[PBEsol] Ba2SrAu intermetallic (P4/mmm), cesium-on-barium substitution, substituted fraction x = 1/16: substitution energy E_sub = 0.82 eV
[PET-OMAD-S (machine-learned potential)] Mg5IrPd4 intermetallic (P4/mmm): cell volume per atom = 15.3 Å³ per atom
[r²SCAN] LiCu3 (R-3m): a-axis length = 5.085 Å, c = 6.178 Å, density = 7.114 g/cm³, average nearest-neighbor distance ⟨d_NN⟩ = 2.529 Å, mean interatomic distance between lithium and its 12 nearest neighbouring atoms = 2.536 Å
[r²SCAN] Mg2La3In4 intermetallic (C2/m), (010) face, 5.0-Å-thick slab: average nearest-neighbor distance ⟨d_NN⟩ = 3.096 Å, film thickness t from the outermost nuclear positions = 3.028 Å, minimum nearest-neighbour distance = 2.983 Å
[r²SCAN] Hf2SSe3 (P2/m), 2D form, 1L nanosheet: EA = 5.01 eV
[r2SCAN50] wurtzite-derived Mg2PN3, titanium-on-magnesium substitution, substituted fraction x = 1/12: computed energy gap between occupied and unoccupied states = 5.779 eV, total spin moment per cell = 2 Bohr magnetons, largest on-site spin moment = 1.448 Bohr magnetons
[r2SCAN+SOC] Ca3Mg7Ag4 intermetallic (C2/m), aluminum-on-magnesium substitution (site 2 of 4), substituted fraction x = 1/21 (remark: doubtful: it includes the strain energy of another functional's geometry): substitution energy E_sub = -0.05 eV
[MACE-MPA-0 (machine-learned potential)] tantalum niobium nitride (Ta7NbN4) (P3m1), neutral tantalum vacancy (site 1 of 7), supercell size: 48 atoms, reference: pure elements: E_form = 2.76 eV
[HISS] iron silicide (FeSi) (Pm-3m), (110) face, 5.8-Å-thick slab (remark: doubtful: it includes the strain energy of another functional's geometry): γ_surf = 2.50 J/m²
[HSE06] MoSi2-type Au2Al(101) surface, 9.3-Å-thick slab: electron work function = 4.57 eV
[PET-OMat-S (machine-learned potential)] LaLuCr2CSi2 (Cmcm): cell volume per atom = 17.6 Å³ per atom
[HSE06] Mn6IrCo intermetallic (P-6m2), neutral manganese vacancy (site 2 of 2), supercell size: 24 atoms, reference: pure elements (remark: doubtful: it includes the strain energy of another functional's geometry): E_form = 0.67 eV
[PBEsol] SrAu2Cu intermetallic (R-3m): N(E) within ~0.2 eV of E_F = 0.284 states/eV per atom, mean Fermi speed = 7.796 10⁵ m/s, isotropic shear modulus μ (Hill approximation) = 28.42 GPa, Hill Young's modulus E_H = 74.40 GPa, second-order elastic constant C11 = 130.1 GPa, second-order elastic constant C12 = 55.29 GPa
[HSE06] RaPtBr6 (R-3m): E_f = -1.16 eV per atom
[r²SCAN] barium ytterbium niobium oxide (Ba2YbNbO6) (Fm-3m), fluorine-on-oxygen substitution, substituted fraction x = 1/18: a-axis length = 8.396 Å, average distance from the dopant site to its 2 nearest neighbors = 2.245 Å, change in average atomic volume = 0.600 %
[PBEsol] LTO La2CuO4, scandium-on-lanthanum substitution, substituted fraction x = 1/8: N(E) within ~0.4 eV of E_F = 0.168 states/eV per atom
[r2SCAN+SOC] titanium telluride (Ti5Te8) (C2/m), neutral tellurium vacancy (site 1 of 3), 26-site supercell, μ_Te at the Te-rich limit (remark: doubtful: it includes the strain energy of another functional's geometry): E_form = 2.99 eV
[r²SCAN] yttrium sulfide (Y5S6) (C2/m): N(E) within ~0.4 eV of E_F = 0.351 states/eV per atom
[SevenNet-l3i5 (machine-learned potential)] Y3Ag2In (P4/mmm), (110) surface, 7.6 Å film: γ_surf = 0.66 J/m²
[HSE06] indium gallium aluminum nitride (InGa3Al2N6) (P31m): a-axis length = 5.566 Å, c = 5.185 Å, density = 5.513 g/cm³, average nearest-neighbor distance ⟨d_NN⟩ = 1.929 Å, minimum nearest-neighbour distance = 1.875 Å
[EAM (force field)] MoCo2Al intermetallic (P4/mmm) (remark: doubtful: it relaxed to a cell whose proportions differ from the given one's by over 8%): isotropic shear modulus μ (Hill approximation) = 37.34 GPa, Hill Young's modulus E_H = 100.5 GPa, second-order elastic constant C11 = 148.0 GPa, second-order elastic constant C12 = 93.30 GPa, second-order elastic constant C13 = 101.2 GPa, second-order elastic constant C33 = 107.7 GPa
[r2SCAN+SOC] D022 NbAl3 (I4/mmm), Ta substituting for Al (site 2 of 2), 1 in 27: N(E) within ~0.4 eV of E_F = 0.257 states/eV per atom
[AK13] MgSnP2O8 (C2/m) (remark: doubtful): direction-averaged hole mass m_h (harmonic mean) = 2.455 m_e
[r²SCAN] Ga3TeSeS, aluminum-on-gallium substitution (next to 1 Ga, 1 S and 2 Te) in a sheet, 16.7% Al doping (remark: doubtful): ionisation energy = 5.55 eV
[HSE06] Cd2Zn2Se3Te (Pm), thallium-on-cadmium substitution (next to 4 Se), 25% Tl doping: computed widest DOS gap near the Fermi level E_F = 0.342 eV, computed energy gap between occupied and unoccupied states = 0.000 eV
[PBEsol] Ni3Au2CuSn6 intermetallic (P-3m1), neutral copper-on-tin antisite defect (site 2 of 3), supercell size: 36 atoms: N(E) within ~0.4 eV of E_F = 0.455 states/eV per atom
[DD-RSH-CAM] SrHfO3 (Cmcm), Re substituting for Sr (8-fold site), 1 in 8: computed energy gap between occupied and unoccupied states = 2.972 eV, total spin moment per cell = 3 Bohr magnetons, largest on-site spin moment = 1.700 Bohr magnetons
[DD-r2SCANH] orthorhombic AgCNS (Pnnm): computed widest DOS gap near the Fermi level E_F = 4.502 eV, computed energy gap between occupied and unoccupied states = 4.502 eV; vs measured: AgCNS (C2/c): band gap = 3.4 eV (powder, nanostructure, diffuse reflectance)
[MGGAC] CrVP2O8F2 (P-1), neutral phosphorus vacancy, supercell size: 28 atoms: total spin moment per cell = 0.998 Bohr magnetons, largest on-site spin moment = 1.279 Bohr magnetons
[DD-r2SCANH+SOC] LaFCl2 (Cmcm): computed band gap E_g = 7.70 eV
[HISS] CaSe2O5 (C2/c), (001) surface, 10.7 Å film: computed E_g^dir = 5.621 eV
[HSE06] zirconium nitride (Zr3N4) (R-3m), (11-20) face, 8.5-Å-thick slab: average nearest-neighbor distance ⟨d_NN⟩ = 2.059 Å, film thickness t from the outermost nuclear positions = 7.328 Å, minimum nearest-neighbour distance = 1.950 Å